Simulation summary

Measurements on CO2 (Pa-3) find a bulk modulus of 6.35 GPa (150 K, adiabatic). PBEsol gives alpha-cristobalite-like CO2 in P41212 a bulk modulus B of 137 GPa.
In experiments on Sr (fcc, Fm-3m), the bulk modulus is 12 GPa. r2SCAN gives Sr (strontium) in Im-3m a bulk modulus B of 10 GPa.
Stillinger-Weber (force field) gives Hg2Zn2S3Se in P3m1 a bulk modulus B of 79 GPa.
r2SCAN gives Zr2CP in P4/mmm a bulk modulus B of 174 GPa.
PBE predicts that Cu3Au-type PdCu3 has a bulk modulus B of 147 GPa.
SevenNet-0 (machine-learned potential) predicts that MgHg3S2Se2 in Amm2 has a bulk modulus B of 45 GPa.
Stillinger-Weber (force field) predicts that Hg5S4Se in Cm has a bulk modulus B of 65 GPa.
PET-OMat-S (machine-learned potential) gives ZrVF6 in Fm-3m a bulk modulus B of 71 GPa.
MACE-MPA-0 (machine-learned potential) predicts that Hf2VRu in P4/mmm has a bulk modulus B of 144 GPa.
PET-OMAD-S (machine-learned potential) gives PbZnSSe in R3m (remark: doubtful: the cell is unstable against strain in DFT) a bulk modulus B of 66 GPa.
MACE-MPA-0 (machine-learned potential) predicts that Ta3Se2 in Aem2 has a bulk modulus B of 27 GPa.
r2SCAN predicts that SiSn in P63mc has a bulk modulus B of 64 GPa.
When Li2S (Fm-3m) is measured, the bulk modulus is 41 GPa. PBE predicts that Li2S (lithium sulfide) in P63/mmc has a bulk modulus B of 40 GPa.
In experiments on TiN (Fm-3m), the bulk modulus is 292 GPa. PBEsol gives TiN (titanium nitride) a bulk modulus B of 302 GPa.
SevenNet-0 (machine-learned potential) gives PbSrZr2O6 in Fm-3m a bulk modulus B of 159 GPa.
MACE-MPA-0 (machine-learned potential) predicts that Ni3AuSn2 in P-3m1 has a bulk modulus B of 137 GPa.
As measured, MoSi2 (tetragonal, I4/mmm) has a bulk modulus of 193.5 GPa (sample density 6.041 g/cm3, about 97% dense). PET-OMAD-S (machine-learned potential) predicts that C40 molybdenum disilicide has a bulk modulus B of 202 GPa.
SevenNet-0 (machine-learned potential) gives Mg5Cd3S8 in P-4 a bulk modulus B of 54 GPa.
PET-MAD-S 1.6 (machine-learned potential) gives In5N4As in Imm2 a bulk modulus B of 111 GPa.
Experiment gives HgGa2S4 (defect chalcopyrite, I-4) a bulk modulus of 48.1 GPa (powder, high-pressure experiment). SevenNet-l3i5 (machine-learned potential) predicts that HgGa2S4 (mercury thiogallate) in Aem2 has a bulk modulus B of 34 GPa.
MACE-MPA-0 (machine-learned potential) predicts that Cd2MgZnSe4 in P2221 has a bulk modulus B of 44 GPa.
PBEsol gives Zn2STe in P3m1 a bulk modulus B of 60 GPa.
r2SCAN predicts that RuGa2 in Fddd (on the lattice of RuAl2) has a bulk modulus B of 196 GPa.
PBE predicts that Ga2AsSb in P-4m2 has a bulk modulus B of 52 GPa.